We ran HSE06+D3(BJ) on Hf3S3Se2Te (P3m1) and found that its mean density of states in a window of roughly ±0.2 eV centred on E$_{F}$ is 0.098 states/eV per atom.

We ran hybrid DFT (HSE06) on SnMgF$_{6}$ (Fm$\bar{3}$m) and found that its D$_{calc}$ is 3.466 g/cm3, its mean nearest-neighbour (NN) spacing is 1.969 Å, its a-axis lattice constant is 7.897 Å and its mean distance d$_{avg}$ of the 6 nearest atoms from the Sn site is 1.967 Å.

We ran hybrid DFT (HSE06) on PdTiSi (P6$_{3}$mc) (remark: without LO-TO splitting) and found that its top zone-centre optical mode is 342 1/cm.

We ran DFT (LDA) on Y$_{2}$Sm$_{3}$Mg (P4/mmm) and found that its magnetic moment is 3.15 Bohr magnetons per atom.

We ran hybrid DFT (HSE06) on Lu$_{3}$C (Immm) (constrained to the Y$_{3}$C lattice) and found that its wavenumber of the lowest-lying optical phonon at the Brillouin zone centre (negative if imaginary) is 80.18 1/cm.

We ran DFT-PBEsol on GeB$_{2}$ZrS$_{3}$O$_{3}$ (P1) and found that its cell volume per atom is 17.2 Å³ per atom.

We ran SevenNet-0+D3(BJ) (machine-learned potential) on Zn$_{5}$S$_{4}$Te (R3m) and found that its compression modulus is 68 GPa.

When InCu$_{4}$Sc (F$\bar{4}$3m) (+1.6% axial strain in the [001] direction) is calculated with PET-OMat-S (machine-learned potential) (remark: without LO-TO splitting), the top zone-centre optical mode is 292 1/cm.

We ran PET-OMAD-S (machine-learned potential) on Mg$_{6}$CaSr$_{2}$N$_{6}$ (P$\bar{3}$1m) and found that its S-wave velocity of the polycrystalline material is 4.589 km s⁻¹ and its θ$_{D}$ from the mean sound velocity is 627.3 K.

We ran DFT (LDA) on AgZnCsSe$_{2}$ (Cmme) and found that its formation energy from the elements is -0.70 eV per atom.

When Ga$_{2}$Te$_{5}$ (I4/m) (strained +3.6% in shear between [001] and [110]) is calculated with SCAN, the calculated energy gap is 1.19 eV. Experimentally, Ga2Te5 (I4/m) has a smallest direct gap of 1.36 eV (film, optical absorption corrected for scattering).

When Be$_{3}$MgS$_{2}$Te$_{2}$ (Amm2) is calculated with hybrid DFT (HSE06), the cell volume per atom is 20.2 Å³ per atom.

We ran SCAN+rVV10 on monoclinic SiAs (external pressure of 1.5 GPa) and found that its calculated smallest direct gap is 1.048 eV. When SiAs (C2/m) at ambient pressure is measured, the band gap is 1.45 eV (powder, diffuse reflectance).

We ran DD-r2SCANH on CsI2 (C2/m) (-1% biaxial strain in the (100) plane) and found that its calculated energy gap is 3.16 eV.

When ZnMg$_{5}$O$_{6}$ (P$\bar{6}$m2) (-1% (11$\bar{2}$0) biaxial strain) is calculated with rigid-ion Morse (force field), the energy difference ΔE with respect to the unstrained lattice is 1.008 meV per atom and the average in-plane normal stress (+ tensile, − compressive) is -1.435 GPa.

When BePb$_{3}$N$_{2}$O (P4/mmm) is calculated with hybrid DFT (HSE06), the formation energy from the elements is 0.13 eV per atom.

We ran DFT (LDA) on BiSbTe2S (P2/m) and found that its formation energy from the elements is -0.26 eV per atom.

When Ta$_{2}$PbO$_{6}$ (P4/mmm) (+2.25% axial strain in the [001] direction) is calculated with r2SCAN+rVV10, the calculated smallest direct gap is 2.958 eV.

When GaAlBi2 (R3m) is calculated with SevenNet-l3i5 (machine-learned potential), the cell volume per atom is 33.7 Å³ per atom.

When Mo$_{2}$WTaS$_{8}$ (P3m1) is calculated with vdW-DF-cx, the mean density of states in a window of roughly ±0.4 eV centred on E$_{F}$ is 0.183 states/eV per atom.

We ran DSH+SOC on Al2S2BrI (Pmm2) and found that its calculated energy gap is 3.28 eV.

When InGaPSb (R3m) is calculated with DFT (LDA) (remark: doubtful: it includes the strain energy of another functional's geometry), the formation energy from the elements is -0.11 eV per atom.

We ran DFT (r2SCAN) on RhRu$_{3}$ (P6$_{3}$/mmc) and found that its a-axis lattice constant is 5.410 Å, its c-axis lattice parameter is 4.269 Å, its D$_{calc}$ is 12.46 g/cm3 and its mean nearest-neighbour (NN) spacing is 2.644 Å.

We ran hybrid DFT (HSE06) on γ''-Ni$_{3}$Nb (I4/mmm) and found that its mean density of states in a window of roughly ±0.4 eV centred on E$_{F}$ is 0.287 states/eV per atom.